Computed values

We ran PBE on rutile SnO2 (#136) and found that its cell parameter a is 4.820 Å, its c lattice constant is 3.237 Å, its ρ_calc is 6.654 g/cm³, its average nearest-neighbor distance is 2.087 Å, its d_min(O–first shell) is 2.087 Å and its d_max from O to its first coordination shell is 2.090 Å. When it is measured, a = 4.737, c = 3.201 Å (diffraction) and the density is 6.99 g/cm³.

We ran PBE on tetragonal SrSi2 ((110) plane strained biaxially by -3%) and found that its cell parameter a is 4.439 Å, its c lattice constant is 13.42 Å, its ρ_calc is 3.616 g/cm³, its average nearest-neighbor distance is 2.576 Å, its d_min(Si–first shell) is 2.300 Å and its d_max from Si to its first coordination shell is 2.457 Å. Experimentally, SrSi2 (α-ThSi2 type, I41/amd) has a density of 3.51 g/cm³ (high-pressure high-temperature synthesised form, X-ray diffraction). Experimentally, unstrained SrSi2 (I41/amd) has a = 4.429, c = 13.842 Å (diffraction).

When trigonal InAlN2 (#156) (+1% [0001] uniaxial strain) is calculated with PBEsol, the cell parameter a is 3.299 Å, the c lattice constant is 5.503 Å, the ρ_calc is 5.436 g/cm³, the average nearest-neighbor distance is 1.958 Å, the d_min(In–first shell) is 2.100 Å and the d_max from In to its first coordination shell is 2.187 Å.

We ran PBEsol on rhombohedral InAl3O6 (#155) ((0001) plane strained biaxially by -1%) and found that its cell parameter a is 4.910 Å, its c lattice constant is 26.96 Å, its ρ_calc is 5.165 g/cm³, its average nearest-neighbor distance is 1.883 Å, its d_min(In–first shell) is 2.069 Å and its d_max from In to its first coordination shell is 2.228 Å.

When tetragonal Mn3S2Se (#119) (spin-restricted) is calculated with PBE, the cell parameter a is 3.559 Å, the c lattice constant is 15.57 Å, the ρ_calc is 5.184 g/cm³ and the average nearest-neighbor distance is 2.170 Å.

When Ba2FeNbO6 (P4/mmm) (-1% biaxial strain in the (001) plane) is calculated with PBEsol, the cell parameter a is 3.954 Å, the c lattice constant is 8.348 Å, the ρ_calc is 6.609 g/cm³, the average nearest-neighbor distance is 2.130 Å, the d_min(Nb–first shell) is 1.969 Å and the d_max from Nb to its first coordination shell is 1.977 Å.

When Ta3Nb3Ga2 (Pmm2) (-1% uniaxial strain along [100]) is calculated with PBEsol, the cell parameter a is 5.017 Å, the b is 5.195 Å, the c lattice constant is 5.144 Å, the ρ_calc is 11.90 g/cm³, the average nearest-neighbor distance is 2.600 Å and the d_min(Nb–first shell) is 2.483 Å.

We ran PBE on Cd3ZnSe2Te2 (P3m1) and found that its cell parameter a is 4.437 Å, its c lattice constant is 14.56 Å, its ρ_calc is 5.454 g/cm³ and its average nearest-neighbor distance is 2.682 Å.

We ran PBEsol on clinopyroxene MgGeO3 (C2/c) and found that its cell parameter a is 9.604 Å, its b is 8.935 Å, its c lattice constant is 5.172 Å, its ρ_calc is 4.415 g/cm³ and its interaxial angle β in the conventional cell is 100.7 °. When MgGeO3 (C2/c) is measured, a = 9.604, b = 8.937, c = 5.16 Å (298 K, X-ray powder diffraction, on the paper's own axes). When MgGeO3 (ilmenite, R-3) is measured, the density is 4.97 g/cm³.

We ran PBE on rhombohedral Ca2HfZrS6 (#146) (at 2 GPa) and found that its cell parameter a is 6.736 Å, its c lattice constant is 17.75 Å, its ρ_calc is 3.872 g/cm³, its average nearest-neighbor distance is 2.585 Å, its d_min(Ca–first shell) is 2.701 Å and its d_max from Ca to its first coordination shell is 2.881 Å.

We ran PBEsol on monoclinic Si2CGe (#8) ((010) plane strained biaxially by -1.2%) and found that its cell parameter a is 18.32 Å, its b is 3.444 Å, its c lattice constant is 5.923 Å, its ρ_calc is 3.963 g/cm³, its average nearest-neighbor distance is 2.038 Å and its d_min(C–first shell) is 1.878 Å.

We ran r2SCAN on monoclinic Ni3GeSi2 (#6) (+2% [001] uniaxial strain) and found that its cell parameter a is 5.743 Å, its b is 3.056 Å, its c lattice constant is 8.149 Å, its ρ_calc is 7.080 g/cm³, its average nearest-neighbor distance is 2.332 Å and its d_min(Ni–first shell) is 2.305 Å.

We ran PBE on trigonal Ni2NBr (#156) and found that its cell parameter a is 3.296 Å, its c lattice constant is 6.193 Å, its ρ_calc is 6.022 g/cm³ and its average nearest-neighbor distance is 1.987 Å.

When hexagonal Pd2TeSe (#187) (at 3 GPa) is calculated with PBEsol, the cell parameter a is 4.237 Å, the c lattice constant is 17.34 Å, the ρ_calc is 7.752 g/cm³ and the average nearest-neighbor distance is 2.492 Å.

When WPO5 (Pnma) (+1% uniaxial strain along [010]) is calculated with PBEsol, the cell parameter a is 11.21 Å, the b is 5.377 Å, the c lattice constant is 6.608 Å, the ρ_calc is 4.917 g/cm³, the average nearest-neighbor distance is 1.626 Å and the d_min(O–first shell) is 1.525 Å. Measurements on WPO5 (Pnma) find a = 11.188, b = 5.228, c = 6.558 Å (single crystal, single-crystal X-ray diffraction at room temperature, on the paper's own axes).

We ran r2SCAN on trigonal In2Al4As4BiP (#156) (at 1.5 GPa) and found that its cell parameter a is 4.108 Å, its c lattice constant is 20.47 Å, its ρ_calc is 4.867 g/cm³, its average nearest-neighbor distance is 2.483 Å, its d_min(Al–first shell) is 2.345 Å and its d_max from Al to its first coordination shell is 2.711 Å.

When hexagonal Sn (#194) is calculated with PBEsol, the cell parameter a is 4.620 Å, the c lattice constant is 15.10 Å, the ρ_calc is 5.649 g/cm³, the average nearest-neighbor distance is 2.826 Å, the d_min(Sn–first shell) is 2.823 Å and the d_max from Sn to its first coordination shell is 2.846 Å. In the lab, Sn (white, tetragonal, I41/amd) shows a density of 7.31 g/cm³ (298 K).

When rhombohedral ScAuH2F2 (#160) (at 3 GPa) is calculated with PBE+D3(BJ), the cell parameter a is 3.263 Å, the c lattice constant is 24.48 Å, the ρ_calc is 6.223 g/cm³, the average nearest-neighbor distance is 1.915 Å, the d_min(F–first shell) is 1.831 Å and the d_max from F to its first coordination shell is 2.334 Å.

We ran r2SCAN on monoclinic Sn3SiO8 (#10) (at 20 GPa) and found that its cell parameter a is 4.419 Å, its b is 3.031 Å, its c lattice constant is 9.132 Å, its ρ_calc is 6.955 g/cm³, its average nearest-neighbor distance is 1.901 Å and its d_min(Si–first shell) is 1.692 Å.

When trigonal Al3AsSb2 (#156) (+1.5% [11-20] uniaxial strain) is calculated with PBE, the cell parameter a is 4.279 Å, the c lattice constant is 21.11 Å, the ρ_calc is 3.925 g/cm³, the average nearest-neighbor distance is 2.591 Å, the d_min(As–first shell) is 2.501 Å and the d_max from As to its first coordination shell is 2.595 Å.

We ran PBEsol on InAl3N4 (Cm) (-1% uniaxial strain along [001]) and found that its cell parameter a is 11.77 Å, its b is 3.217 Å, its c lattice constant is 5.518 Å, its ρ_calc is 4.514 g/cm³, its average nearest-neighbor distance is 1.918 Å and its d_min(N–first shell) is 1.857 Å.

When orthorhombic InGa3AlSb5 (#44) is calculated with PBE, the cell parameter a is 4.469 Å, the b is 4.471 Å, the c lattice constant is 31.38 Å, the ρ_calc is 5.084 g/cm³, the average nearest-neighbor distance is 2.717 Å and the d_min(In–first shell) is 2.832 Å.

When hexagonal InAlGe (#194) (at 2 GPa) is calculated with PBEsol, the cell parameter a is 4.345 Å, the c lattice constant is 7.723 Å, the ρ_calc is 5.640 g/cm³, the average nearest-neighbor distance is 2.728 Å, the d_min(Ge–first shell) is 2.509 Å and the d_max from Ge to its first coordination shell is 2.509 Å.

We ran PBE on monoclinic HfZrNb2O8 (#10) (+1.5% [010] uniaxial strain) and found that its cell parameter a is 6.151 Å, its b is 3.622 Å, its c lattice constant is 6.165 Å, its ρ_calc is 7.498 g/cm³, its average nearest-neighbor distance is 2.166 Å and its d_min(Nb–first shell) is 2.158 Å.